First-principles data

[r²SCAN+rVV10] FrCs4HBr4 (I4/m, tetragonal), uniaxial strain ε = +3% along [100]: computed min. direct gap = 3.610 eV
[r²SCAN+rVV10] MgLuNO (P4/mmm): computed min. direct gap = 1.272 eV
[HSE06 hybrid DFT] NaLi2AcP2 (P-3m1, trigonal), (0001) plane strained biaxially by -4.5%: computed min. direct gap = 1.592 eV
[HSE06 hybrid DFT] Rb2PbZnF6 (Fm-3m, cubic), lattice fixed to that of Rb2CdZnF6: computed min. direct gap = 6.161 eV
[DFT-LDA] LuIn6GaN8 (P3m1): computed min. direct gap = 0.191 eV
[HISS] SrSb2HfO6 (R3, rhombohedral) (remark: doubtful): computed min. direct gap = 5.271 eV, hole effective mass mh* harmonically averaged over directions = 2.582 m_0, Hill-averaged shear modulus GH = 20.69 GPa, polycrystalline Young's modulus (Hill) = 55.93 GPa, single-crystal elastic constant C11 = 125.6 GPa, single-crystal elastic constant C12 = 76.17 GPa
[HSE06 hybrid DFT] Sr2GeSe4 (Ama2, orthorhombic): computed min. direct gap = 2.780 eV [lab value: band gap 2.0 eV (optical)]
[evGW@r²SCAN] K2Cd2OSe2 (C2/m, monoclinic): computed min. direct gap = 2.933 eV
[HSE06 hybrid DFT] SnCd3S2Se2 (R3m, rhombohedral) (remark: doubtful): computed min. direct gap = 1.406 eV
[HSE06 hybrid DFT] HPbSeCl (C2/m, monoclinic), ε_biax = +3% in the (001) plane, all other strains zero: computed min. direct gap = 2.533 eV
[mBJ] Mg3CdO4 (C2/m, monoclinic): computed min. direct gap = 4.570 eV
[HISS+SOC] Ga3Al4P7 (R3m, rhombohedral), lattice fixed to that of Ga3Al4As7: computed min. direct gap = 2.586 eV
[HSE06 hybrid DFT] Cs2SeF2Cl4 (I4/mmm, tetragonal), uniaxially strained by +2.25% along [110], zero transverse strain: computed min. direct gap = 3.812 eV
[DD-RSH-CAM] Ga2Al3Sb5 (C2, monoclinic): computed min. direct gap = 1.426 eV
[HSE06 hybrid DFT] RbSc2Cl7 (Cmmm), +3% biaxial strain in the (001) plane, other dimensions held: computed min. direct gap = 3.867 eV
[DD-RSH-CAM] NaBa2AgBr6 (R3, rhombohedral): computed min. direct gap = 6.114 eV
[r²SCAN+D3(BJ)-ATM] LuGaAl2O6 (R3m, rhombohedral): computed min. direct gap = 3.511 eV
[HISS] MgCdZn2O4 (R3m): computed min. direct gap = 2.807 eV
[TASK] Sn2STe (Pmn21, orthorhombic): computed min. direct gap = 1.484 eV
[HISS] rubidium tellurite (Rb2TeO3) (P321, trigonal): computed min. direct gap = 5.509 eV
[PBEsol+D4] Al2SSe2 (Imm2, orthorhombic): computed min. direct gap = 1.952 eV
[M06] tetragonal SiS2 (I-42d), +1.6% biaxial strain in the (110) plane, other dimensions held: computed min. direct gap = 5.119 eV
[GLLB-SC] GeSi7 (P-43m, cubic), uniaxially strained by +2.4% along [111], zero transverse strain: computed min. direct gap = 0.665 eV
[DD-RSH-CAM] Ag2HgSiSSe3 (Cm, monoclinic): computed min. direct gap = 1.429 eV